Calculated properties

compound  space group  case  theory  V/N [Å3/atom]  observed
monoclinic SrGeNb2O8  C2/m  under biaxial strain of -2% in the (001) plane  PET-OMAD-S (machine-learned potential)  14.6  -
cubic MnAl3 intermetallic  Pm-3m  at p = 12 GPa  DFT-PBEsol  12.8  -
rhombohedral In2Sb2S3Se3  R3m  -  rVV10  25.8  -
HfO2  Pca21  -2% uniaxial strain along [010]  DFT-r2SCAN  10.9  unstrained HfO2 (P21/c): volume = 11.53 Å³/atom (diffraction)